First-principles data

LDA predicts that tetradymite-type Sb2SeTe2 (ε_biax = +2% in the (0001) plane, all other strains zero) (remark: without LO-TO splitting) has an ω_max(Γ) of 174 cm⁻¹. Experiment gives unstrained Sb2SeTe2 (rhombohedral tetradymite-type, R-3m) a highest zone-centre phonon of 168 cm⁻¹ (300 K, polarised micro-Raman).
GGA-PBEsol predicts that ordered Hg0.75Zn0.25Se0.5Te0.25S0.25 [Pm] ((001) plane strained biaxially by -2%) has an average volume per atom of 27.1 Å³ per atom.
MACE-MPA-0 (machine-learned potential) predicts that nickel monosilicide [Pmmn] (+2.4% strain applied along the [010] axis) (remark: doubtful: it relaxed to a cell whose proportions differ from the given one's by over 8%; without LO-TO splitting) has an ω_max(Γ) of 346 cm⁻¹. Experimentally, NiSi (Pnma) has a highest zone-centre phonon of 398 cm⁻¹ (film, Raman scattering at room temperature).
r²SCAN gives NiCu2Zn [P4/mmm] an average volume per atom of 11.5 Å³ per atom. Experiment gives it a volume of 12.01 Å³/atom (diffraction).
r²SCAN predicts that FeCSe3 [R-3c] has a magnetization M of 0.38 μB per atom.
GW (G0W0 from PBE) predicts that RbCaInP2 (rubidium calcium indium phosphide) [P-4m2] ((001) plane strained biaxially by +1.2%) has a calculated bandgap energy of 1.54 eV.
PBE+D3(BJ) predicts that LiBi8InTe14 [P2/m] (-3% uniaxial strain along [010]) has a calculated bandgap energy of 0.00 eV.
optB88-vdW predicts that WMoAsP [Pmm2] (+3% uniaxial strain along [010]) has a density of states within about 0.4 eV of the Fermi energy of 0.499 states/eV per atom.
GGA-PBEsol predicts that intermetallic LiPt3 [Pm-3m] has a mass density of 17.56 g/cm³, an average distance from each atom to its closest neighbor of 2.705 Å, a unit cell dimension a of 3.826 Å and an average nearest-neighbor distance at the 12-coordinate Li site of 2.705 Å.
GGA-PBEsol gives intermetallic AlNb3 [R-3m] (using the AlMo3 cell parameters) a density of states within about 0.2 eV of the Fermi energy of 0.739 states/eV per atom and an average Fermi velocity of 4.895 10⁵ m/s.
SevenNet-l3i5 (machine-learned potential) predicts that face-centered cubic gold has an average volume per atom of 18.1 Å³ per atom. In the lab, it shows a volume of 16.88 Å³/atom (293 K, diffraction).
GGA-PBEsol predicts that intermetallic Ta2Cu [P4/mmm] (remark: without LO-TO splitting) has an ω_max(Γ) of 242 cm⁻¹.
PET-OMAD-S (machine-learned potential) predicts that CaGaGeH [P3m1] (remark: without LO-TO splitting) has an ω_max(Γ) of 1178 cm⁻¹.
GGA-PBEsol predicts that hcp Sm [P63/mmc] has a lowest zone-center optical phonon frequency (negative if imaginary) of 42.57 cm⁻¹.
PET-OMAD-S (machine-learned potential) gives ordered W0.5Mo0.5Al5 [P312] an elastic tensor component C44 of 102.8 GPa.
RPBE gives Li7SbO6 [R3] an average volume per atom of 10.2 Å³ per atom. When it is measured, the volume is 9.05 Å³/atom (diffraction).
LDA predicts that wurtzite gallium nitride [P6_3mc] (P = 10 GPa) has an average volume per atom of 11.0 Å³ per atom. As measured, GaN (P63mc) at ambient pressure has a volume of 11.52 Å³/atom (diffraction).
revPBE predicts that intermetallic Ru2NiAl [Fm-3m] (P = 8 GPa) has a calculated bandgap energy of 0.00 eV.
GGA-PBEsol predicts that intermetallic MnFeNi6 [P4/mmm] ((001) plane strained biaxially by -1%) has a strain component in the direction normal to (001) of 1.090 %.
r²SCAN predicts that Au3CuSn4 [P2/m] (+1.5% uniaxial strain along [001]) has a maximum first-shell bond length around gold of 2.971 Å and an average strain perpendicular to the loading direction of -0.624 %.
LDA gives intermetallic LaCu [Pm-3m] a formation energy per atom of -0.05 eV/atom.
PBE+D3(BJ) predicts that ordered Bi2S1.5Te1.5 [Cm] ((100) plane strained biaxially by +0.8%) has a directionally averaged hole effective mass (harmonic mean) of 0.320 m0, a strain energy of 0.848 meV per atom and a mean in-plane stress (negative in compression) of 0.588 GPa.
r²SCAN predicts that Zr3TaAl2C2 (zirconium tantalum aluminum carbide) [P3m1] (+1.5% strain applied along the [0001] axis) has a unit cell dimension a of 3.239 Å, a length of lattice vector c of 14.62 Å, a mass density of 6.659 g/cm³, an average distance from each atom to its closest neighbor of 2.440 Å, a shortest bond length from C to its first coordination sphere of 2.205 Å and a maximum first-shell bond length around carbon of 2.305 Å.
GGA-PBE predicts that Hf3Al3C5 (hafnium aluminum carbide) [P6_3/mmc] has a unit cell dimension a of 3.328 Å, a length of lattice vector c of 27.49 Å, a mass density of 8.521 g/cm³, an average distance from each atom to its closest neighbor of 2.134 Å, a shortest bond length from Hf to its first coordination sphere of 2.281 Å and a maximum first-shell bond length around hafnium of 2.466 Å.